Calculated properties

When InGa₃As₂P₂ (space group Pm) is calculated with PBEsol, the volume is 22.6 Å³/atom.
When ferroelectric LiNbO₃ is calculated with PBEsol, the volume is 10.5 Å³/atom. Experiment gives it a volume of 10.62 Å³/atom (293 K, diffraction).
We ran MACE-MPA-0 (machine-learned potential) on SnGeSi₆ (space group P3m1) (m/n superlattice, m = 2, n = 2) and found that its volume is 22.5 Å³/atom.
When V₃Mn₃SnPb (space group P3m1) (m/n superlattice, m = 2, n = 2) is calculated with PBEsol, the D(E) averaged from about 0.4 eV below to about 0.4 eV above E_F is 0.871 states/eV per atom, the degree of spin polarisation around E_F is 17.84 % and the largest on-site spin moment is 1.372 μ_B.